Task: estimate the DFT (PBEsol) result for SrCaZn2Sn2 (space group P3m1) (remark: without LO-TO splitting).
Answer: top optical phonon 194 cm-1

Task: estimate the HSE06+D3(BJ) result for Pb_Sb (3-fold site) in YSb4Te7 (space group P-3m1, #164) (substituted fraction x = 1/12).
Answer: density of states within about 0.4 eV of the Fermi level 0.331 states/eV per atom

Task: estimate the r2SCAN meta-GGA result for the (11-20) surface of Mo2GaC (space group R3m) (9.0 Å film).
Answer: density of states within about 0.2 eV of the Fermi level 0.717 states/eV per atom

Q: What does HSE06 hybrid DFT give for Ga7P2As5 (space group I-4m2, #119)?
A: The calculated widest gap near the Fermi level is 1.719 eV and the calculated gap between filled and empty levels is 1.719 eV.

Task: estimate the MACE-MPA-0 (machine-learned potential) result for CsKPdH2 (space group I4mm, #107).
Answer: shear modulus (Hill average) 4.67 GPa, Young's modulus (Hill average) 12.62 GPa, elastic constant C11 26.59 GPa, elastic constant C12 14.52 GPa, elastic constant C13 7.28 GPa and elastic constant C33 20.21 GPa

Q: What does r2SCAN meta-GGA give for V_As[0] (site 1 of 4) in Ga3PAs2 (space group P3m1, #156) (vs. pure elements, 36 atoms/cell) (remark: doubtful)?
A: The defect formation energy is 3.67 eV.

Measurements on Na2GeSe3 (P21/c) find a band gap of 2.6 eV (absorption edge in optical transmission).
Q: What does HSE06 hybrid DFT give for Na2GeSe3 (space group P21/c)?
A: The calculated widest gap near the Fermi level is 2.665 eV and the calculated gap between filled and empty levels is 2.665 eV.

Q: What does r2SCAN meta-GGA give for the (10-11) surface of Co2AgSn4 (space group R-3m) (7.1 Å film)?
A: The density of states within about 0.2 eV of the Fermi level is 0.631 states/eV per atom.

Task: estimate the HSE03 result for the (11-20) NaCrSe2 surface (space group R3m, #160) (t_film = 7.4 Å).
Answer: calculated band gap 0.89 eV

Q: What does HSE12s give for the (0001) Ca2Ag6Zn surface (space group P-3m1, #164) (t_film = 12.1 Å) (remark: doubtful)?
A: The density of states within about 0.2 eV of the Fermi level is 0.245 states/eV per atom.

Q: What does HSEsol give for the (10-10) CoAlF6 surface (space group R-3, #148) (t_film = 4.3 Å) (remark: doubtful: the cells may differ in a second way, such as a distortion that only some of them made, so their differences needn't come from the stated change)?
A: The calculated band gap is 3.43 eV.

Task: estimate the MACE-MPA-0 (machine-learned potential) result for Ni_As[0] in CoNiAs (space group Pnma, #62) (vs. pure elements, 24 atoms/cell).
Answer: defect formation energy 1.83 eV

Task: estimate the SevenNet-0 (machine-learned potential) result for Sc4InSnC2 (space group P-6m2, #187) (remark: without LO-TO splitting).
Answer: top optical phonon 437 cm-1

Task: estimate the evGW@r2SCAN result for Ba2H2Br3Cl (space group Pm, #6).
Answer: calculated band gap 7.87 eV

Task: estimate the PET-OMat-S (machine-learned potential) result for V_Co[0] (site 1 of 4) in Ti3TaCo8 (space group R3m, #160) (vs. pure elements, 36 atoms/cell).
Answer: defect formation energy 1.66 eV

Task: estimate the r2SCAN meta-GGA result for As_O (3-fold site) in ScIn2AlO6 (space group C2/m, #12) (substituted fraction x = 1/24).
Answer: substitution energy 6.49 eV

Q: What does DFT (PBEsol) give for V_Cr[0] in CrAg3S4 (space group I-42m, #121) (32 atoms/cell) (remark: doubtful)?
A: The net spin moment of the cell is 0.859 μB.

Q: What does r2SCAN meta-GGA give for Ge_Si (next to 3 Hf and 6 Pt) in ScHfPt4Si2 (space group Amm2, #38) (12.5% Ge doping)?
A: The density of states within about 0.4 eV of the Fermi level is 0.305 states/eV per atom.

Q: What does r2SCAN meta-GGA give for Sr3La4O9 (space group R3, #146)?
A: The volume is 18.6 Å³/atom.

As measured, Mn3Si (Fm-3m) has an ordered moment of 1.72 μB (single crystal, for Mn, single-crystal neutron diffraction).
Q: What does r2SCAN-L give for Mn3Si (space group Fm-3m)?
A: The density of states within about 0.4 eV of the Fermi level is 0.805 states/eV per atom, the spin polarisation near the Fermi level is -14.57 % and the largest spin moment on one atom is 1.608 μB.

Q: What does DFT (PBEsol) give for the (1 1 0) HfNbMn2 surface (space group Fm-3m, #225) (t_film = 4.3 Å)?
A: The net moment is 0.73 μB/atom.

Q: What does HSE06 hybrid DFT give for Hf3IrAu2Al3 (space group P-62m, #189)?
A: The calculated band gap is 0.00 eV.

Q: What does PET-OMAD-S (machine-learned potential) give for the (010) surface of Pb3SeTe2 (space group Pmmn) (9.5 Å film)?
A: The surface energy is 0.24 J/m2.

Q: What does MS0 give for V_Pt[0] in Zr6PtPd (space group Pm-3, #200) (32 atoms/cell)?
A: The density of states within about 0.4 eV of the Fermi level is 1.125 states/eV per atom.